When unstrained TaN (P-6m2) is measured, the volume is 10.78 Å³/atom (diffraction).
Q: What does r2SCAN give for θ-TaN (+2.25% uniaxial strain along [1-100])?
A: The mean atomic volume is 11 Å³ per atom.

Measurements on CdTe (F-43m) find a volume of 34.01 Å³/atom (diffraction).
Task: estimate the PBEsol result for wurtzite CdTe.
Answer: mean atomic volume 34 Å³ per atom

Task: estimate the r2SCAN result for HfNbB<sub>2</sub> [R-3m].
Answer: mean atomic volume 13 Å³ per atom

Q: What does PET-OMAD-S (machine-learned potential) give for TiNb<sub>2</sub>Al [P4/mmm]?
A: The mean atomic volume is 17 Å³ per atom.

Q: What does LDA give for half-Heusler YPdBi?
A: The mean atomic volume is 24 Å³ per atom.

Task: estimate the PBEsol result for VNb<sub>2</sub>CN<sub>2</sub> [P-6m2].
Answer: mean atomic volume 10 Å³ per atom

Q: What does r2SCAN give for AgAl<sub>3</sub> [P-6m2]?
A: The mean atomic volume is 16 Å³ per atom.

Experiment gives BP (F-43m) a volume of 11.77 Å³/atom (diffraction).
Q: What does AM05 give for wurtzite BP [P6<sub>3</sub>mc]?
A: The mean atomic volume is 12 Å³ per atom.

Q: What does LDA give for ordered Si<sub>0.5</sub>Sn<sub>0.5</sub> [P-6m2] (-1.6% biaxial strain in the (0001) plane)?
A: The mean atomic volume is 25 Å³ per atom.

Q: What does LDA give for NaLi2Sb [Fm-3m]?
A: The mean atomic volume is 18 Å³ per atom.

Task: estimate the PET-OMAD-S (machine-learned potential) result for TiAl [I4<sub>1</sub>/amd].
Answer: mean atomic volume 16 Å³ per atom

Experimentally, unstrained Sb (R-3m) has a volume of 29.99 Å³/atom (78 K, diffraction).
Q: What does MACE-MPA-0 (machine-learned potential) give for rhombohedral Sb (-0.5% uniaxial strain along [1-100]) (remark: doubtful: it relaxed to a cell whose proportions differ from the given one's by over 8%)?
A: The mean atomic volume is 32 Å³ per atom.